DFT results

With PET-OMat-S (machine-learned potential), we obtain for antiperovskite CInTi₃ a volume per atom of 15.3 Å3/atom.

Calculations on ZrTiO4 in R-3m (at 1.5 GPa) with rigid-ion Morse (force field) yield a volume per atom of 10.5 Å3/atom.

Calculations on AgSn₂ in P6/mmm, No. 191 (at a pressure of 6 GPa) with PET-OMAD-S (machine-learned potential) yield a volume per atom of 21.5 Å3/atom.

With MACE-MPA-0+D3(BJ) (machine-learned potential), we obtain for ordered SnS₁.₅Se₀.₅ in Cm, No. 8 a volume per atom of 23.0 Å3/atom.

Calculations on Ba3B2As4 in P212121 (+1% biaxial strain in the (010) plane) with PBEsol yield a volume per atom of 30.5 Å3/atom.

With r2SCAN+D3(BJ), we obtain for ZnTe in F-43m a volume per atom of 27.8 Å3/atom. In the lab, ZnTe (F-43m) shows a volume of 28.08 Å³/atom (diffraction).

With LAK, we obtain for ordered Sn₀.₅Si₀.₅O₂ in Pnc2, No. 30 (remark: doubtful: it relaxed to a cell whose proportions differ from the given one's by over 8%) a volume per atom of 10.4 Å3/atom.

With GFN1-xTB (tight binding), we obtain for 4H-CSi in P6₃mc, No. 186 (P63mc configuration 1 prior to optimization) a volume per atom of 11.3 Å3/atom. Experiment gives CSi (R3m) a volume of 10.33 Å³/atom (diffraction).

With r²SCAN, we obtain for CoNbRu₂ in P4/mmm, No. 123 a volume per atom of 13.7 Å3/atom.

With CHGNet 0.3.0 (machine-learned potential), we obtain for Ge₆Nb₅Ti₅ in Amm2, No. 38 a volume per atom of 17.0 Å3/atom.

With PET-OMAD-S (machine-learned potential), we obtain for AlTa in P4/mmm, No. 123 a volume per atom of 16.3 Å3/atom.

Calculations on BGaP₂ in P4̄m2, No. 115 (ordered, space group Pmm2, 33% unlike pairs) with PBE yield a volume per atom of 15.9 Å3/atom.